FeCo3Al2 (P4/mmm), +0.5% uniaxial strain along [001] | MACE-MPA-0 (machine-learned potential) | volume per atom 11.7 A^3/atom
Sc2Ge2O5 (P-3m1, no. 164) | SG4 | conduction-band effective mass 0.56 m₀
L12 Pt3Ag (Pm-3m, no. 221), under uniaxial strain of +1.5% in the [111] direction | PET-MAD-S 1.6 (machine-learned potential) | volume per atom 15.7 A^3/atom; vs lab value: unstrained Pt3Ag (Pm-3m): volume 14.83 Å³/atom (diffraction)
Ta4Rh (I4/m, no. 87) | r2SCAN | average DOS within approximately ±0.2 eV of the Fermi level 0.640 states/eV per atom
LaAgF4 (P4/mmm, no. 123) | PET-MAD-S 1.6 (machine-learned potential) | Hill shear modulus 24.15 GPa | E_VRH 65.14 GPa | elastic tensor component C11 137.3 GPa | elastic tensor component C12 57.39 GPa | elastic tensor component C13 45.72 GPa | elastic tensor component C33 90.93 GPa
ZrSn2Te6 (P-3m1, no. 164) | r²SCAN+rVV10 (remark: doubtful: it includes the strain energy of another functional's geometry) | formation energy from the elements -0.44 eV/atom
C2H9N4O4Bi (Cc) | r²SCAN+D3(BJ) | hole effective mass mh* harmonically averaged over directions 3.143 m₀
ZrTa2Fe3 (P4/mmm, no. 123), ε_biax = -1.2% in the (001) plane | AM05 | average DOS within approximately ±0.2 eV of the Fermi level 0.853 states/eV per atom | degree of spin polarisation around EF 37.74 % | maximum local spin moment 0.692 μB | ΔE vs. the undeformed cell 3.936 meV per atom | average of the two in-plane principal stresses (tension taken as positive) -3.357 GPa
C32H34N2O2S2 (P-1, no. 2), at 4.5 gigapascals | r²SCAN+rVV10 (remark: doubtful) | hole effective mass mh* harmonically averaged over directions 4.822 m₀
MgSc2ZrO (P4/mmm, no. 123) | MACE-MPA-0 (machine-learned potential) | elastic tensor component C44 65.84 GPa | νH 0.276 | longitudinal wave speed cL in a polycrystal 6.630 km/s | polycrystalline transverse sound velocity 3.690 km/s | θD from the mean sound velocity 461.5 K
TaNbAs2 (Cm) | r2SCAN | average As-site bond length (4 nearest neighbors) 2.627 Å
U2NiZnSn2 (P-6m2, no. 187), +3% biaxial strain in (0001), no Poisson relaxation | r2SCAN | average DOS within approximately ±0.2 eV of the Fermi level 0.824 states/eV per atom | degree of spin polarisation around EF 42.22 % | maximum local spin moment 2.905 μB | ΔE vs. the undeformed cell 24.39 meV per atom | average of the two in-plane principal stresses (tension taken as positive) 6.129 GPa
Ag2ScAlSTe3 (P1, no. 1) | MACE-MPA-0 (machine-learned potential) (remark: without LO-TO splitting) | top zone-centre optical mode 357 cm-1
TaCo3 (I4/mmm, no. 139), in the TaIr3 lattice | HSEsol (remark: doubtful: the cell isn't fully relaxed) | average DOS within approximately ±0.2 eV of the Fermi level 0.479 states/eV per atom | degree of spin polarisation around EF 13.68 % | maximum local spin moment 1.875 μB
C2N4O4S3 (C2/c, no. 15) | rVV10 (remark: without LO-TO splitting) | top zone-centre optical mode 1454 cm-1
C24H16S2 (P21/c, no. 14), at 1 gigapascals | HSE06+D3 | longest C–neighbour distance in the first coordination sphere 1.494 Å | volume change -6.904 %
Nb5Mn (P4/mmm, no. 123) | MS-B86bl | average DOS within approximately ±0.2 eV of the Fermi level 0.948 states/eV per atom
MgSiO3 post-perovskite (Cmcm, no. 63), under uniaxial strain of +2.4% in the [100] direction | rigid-ion Morse (force field) | volume per atom 8.8 A^3/atom; vs lab value: unstrained MgSiO3 (Pbca): volume 10.41 Å³/atom (diffraction)
Cu8Sn3 (C2/m, no. 12) | PBEsol | formation energy from the elements 0.04 eV/atom
SrFeAlSe4 (P4/nbm, no. 125), at 3 gigapascals | PBEsol+DMFT | maximum PM-phase persistent d-shell moment 3.177 μB | largest instantaneous d-electron local moment 3.292 μB
PuPd2Si2 (I4/mmm, no. 139), +2.4% biaxial strain in (110), no Poisson relaxation | LDA+SOC | average DOS within approximately ±0.4 eV of the Fermi level 1.436 states/eV per atom | maximum local spin moment 4.498 μB | maximum absolute local orbital moment 2.824 μB
ReCoGe (P-62m) | MS-PBEl (remark: doubtful: it includes the strain energy of another functional's geometry) | formation energy from the elements 0.05 eV/atom
BaAl4 (I4/mmm, no. 139) | PBEsol+D3 | volume per atom 22.6 A^3/atom
C26H26S2 (P-1, no. 2), at 4 gigapascals | LDA (remark: doubtful) | hole effective mass mh* harmonically averaged over directions 1.107 m₀
GeSb2Te4 (R-3m, no. 166), ε_biax = +1.5% in the (0001) plane | revTPSS | average DOS within approximately ±0.2 eV of the Fermi level 0.393 states/eV per atom
Mn2IrCo2PdAl2 (Pmmm, no. 47) | r2SCAN | average DOS within approximately ±0.4 eV of the Fermi level 0.366 states/eV per atom | degree of spin polarisation around EF 35.15 % | maximum local spin moment 3.477 μB
ZnSn2Se3 (Immm, no. 71) | SOGGA | formation energy from the elements -0.40 eV/atom
YMn2Co2 (I4/mmm, no. 139), in the YTi2Co2 lattice | PBEsol | net spin moment 1.22 Bohr magnetons per atom
TiTa4 (Fmmm, no. 69) | PBEsol | average DOS within approximately ±0.2 eV of the Fermi level 1.529 states/eV per atom
ZrGe2 (I4/mmm, no. 139) | r2SCAN | volume per atom 18.1 A^3/atom; vs lab value: ZrGe2 (Cmcm): volume 17.78 Å³/atom (diffraction)
Cr3Au7 (C2/m, no. 12) | MACE-MPA-0 (machine-learned potential) (remark: not the ground state) | wavenumber of the lowest-lying optical phonon at the Brillouin zone centre (negative if imaginary) 42.56 cm-1
Zr4Te5S (C2/m), -1.5% biaxial strain in the (010) plane | LDA (remark: doubtful) | average DOS within approximately ±0.2 eV of the Fermi level 0.378 states/eV per atom